{"formula": "Mo2N", "sg": "I41/amd", "xc": "optB88-vdW//rev-vdW-DF2", "remark": "not checked against measurements; has imaginary modes", "ΔEf [eV per atom]": -0.38, "measured": "formation enthalpy -81.9 kJ/mol, or -0.283 eV per atom (at 298 K, by combustion calorimetry)"}
{"formula": "beta-TiCl₃", "sg": "P6₃/mcm", "xc": "r²SCAN+rVV10//rev-vdW-DF2", "remark": "not checked against measurements; has imaginary modes; open d shells are described poorly without a U", "ΔEf [eV per atom]": -1.99, "measured": "TiCl3 (phase not stated): formation enthalpy -172.3 kcal/mol (298 K, reduction equilibria)"}